rhombohedral CS$_{14}$ in No. 166, under an applied pressure of 2 GPa | HSE06+D3 | volume 23.3 Å³ per atom; vs observed: CS14 (R-3m) at ambient pressure: volume = 25.30 Å³/atom (diffraction)
LaCu2BiO2Se2 in P4mm | DFT-PBEsol | volume 17.1 Å³ per atom
hexagonal InScN$_2$ in No. 187 | hybrid DFT (HSE06) | volume 14.0 Å³ per atom
triclinic C$_{18}$H$_{16}$Cl$_2$N$_4$Pd in No. 2, under an applied pressure of 1.5 GPa | PET-OMat-S+D3(BJ) (machine-learned potential) | volume 9.5 Å³ per atom; vs observed: C18H16Cl2N4Pd (P-1) at ambient pressure: volume = 10.83 Å³/atom (293 K, diffraction)
tetragonal K$_2$MgCl$_2$Br$_2$ in No. 139 | DFT (r2SCAN) | volume 28.8 Å³ per atom
BaYCo2O5 in P4/mmm, no spin | DFT (r2SCAN) | volume 11.8 Å³ per atom; vs observed: BaYCo2O5 (P4/mmm): volume = 12.61 Å³/atom (diffraction)
trigonal Ba$_6$IrO in No. 162 | DFT (LDA) | volume 39.6 Å³ per atom
chalcopyrite zinc tin arsenide in No. 122, uniaxially strained by +2.4% along [110] | PET-OMAD-S (machine-learned potential) | volume 25.3 Å³ per atom; vs observed: unstrained ZnSnAs2 (I-42d): volume = 25.04 Å³/atom (diffraction)
tetragonal Ba$_2$MgSe$_2$F$_2$ in No. 115 | DFT-PBEsol | volume 23.9 Å³ per atom
L-LiTa$_3$O$_8$ | DFT (r2SCAN) | volume 11.4 Å³ per atom; vs observed: LiTa3O8 (C2/c): volume = 11.41 Å³/atom (diffraction)
triclinic C$_{14}$H$_4$S$_{12}$ in No. 2, under biaxial strain of -1.2% in the (010) plane | rVV10 | volume 14.9 Å³ per atom; vs observed: unstrained C14H4S12 (P-1): volume = 15.67 Å³/atom (292 K, diffraction)
triclinic Zn$_5$CdB$_2$P$_2$O$_{14}$ in No. 1 | SevenNet-l3i5 (machine-learned potential) | volume 11.8 Å³ per atom
rhombohedral Zn$_2$STe in No. 160 | Stillinger-Weber (force field) | volume 24.2 Å³ per atom
monoclinic Mg$_8$TiSi$_3$O$_{16}$ in No. 6 | DFT-PBEsol | volume 10.6 Å³ per atom
orthorhombic SnGe in No. 51 | DFT (r2SCAN) | volume 28.9 Å³ per atom
trigonal Mg$_6$Rh$_2$Pt in No. 164, under biaxial strain of +1% in the (0001) plane | DFT-PBEsol | volume 16.8 Å³ per atom